Calculated properties

[DFT (PBEsol)] C15 Laves phase BaPd2 [Fd-3m]: DOS near EF (about ±0.2 eV) = 0.257 states/eV per atom, modulus of rigidity (Hill average) = 31.79 GPa, VRH Young's modulus = 85.35 GPa, c11 = 119.2 GPa, c12 = 75.81 GPa, c44 = 41.09 GPa
[r2SCAN meta-GGA] ε-ZrH2 [I4/mmm], at 16 GPa: DOS near EF (about ±0.2 eV) = 0.156 states/eV per atom, mean Fermi speed = 5.333 10⁵ m/s, orientationally averaged unscreened plasma frequency = 4.096 eV, intraband plasma energy for polarisation parallel to the basal plane = 4.072 eV, free-carrier plasma energy in the c direction = 4.145 eV, directionally averaged resistivity–mean free path product = 18.88 10⁻¹⁶ Ω m²
[DFT (PBEsol)] B19 WIr [Pmma]: DOS near EF (about ±0.2 eV) = 0.603 states/eV per atom, mean Fermi speed = 5.888 10⁵ m/s, orientationally averaged unscreened plasma frequency = 6.720 eV, directionally averaged resistivity–mean free path product = 7.297 10⁻¹⁶ Ω m²
[DFT (PBE)] A15 V3Pt: DOS near EF (about ±0.2 eV) = 1.347 states/eV per atom
[DFT-LDA] face-centered cubic gold: DOS near EF (about ±0.2 eV) = 0.279 states/eV per atom, mean Fermi speed = 13.49 10⁵ m/s, modulus of rigidity (Hill average) = 25.88 GPa, VRH Young's modulus = 74.39 GPa, c11 = 216.6 GPa, c12 = 188.2 GPa [lab value: shear modulus = 27 GPa, Young's modulus = 78 GPa (isotropic), C11 = 192.3 GPa (single crystal, 300 K, adiabatic), C12 = 161 GPa (single crystal, 298 K)]
[vdW-DF2] famatinite (Cu3SbS4), sheared by +2.25% between the [110] and [001] axes: DOS near EF (about ±0.2 eV) = 0.527 states/eV per atom, ΔE vs. the undeformed cell = 0.855 meV per atom, shearing stress = 0.523 GPa
[DFT (PBEsol)] 1T-niobium(IV) telluride [P-3m1]: DOS near EF (about ±0.2 eV) = 0.655 states/eV per atom, modulus of rigidity (Hill average) = 30.00 GPa, VRH Young's modulus = 72.23 GPa, c11 = 121.5 GPa, c12 = 26.41 GPa, c13 = 20.98 GPa
[r2SCAN meta-GGA] Ta3Ru2Ga [P4/mmm]: DOS near EF (about ±0.2 eV) = 0.561 states/eV per atom, modulus of rigidity (Hill average) = 78.55 GPa, VRH Young's modulus = 209.0 GPa, c11 = 417.2 GPa, c12 = 111.0 GPa, c13 = 134.0 GPa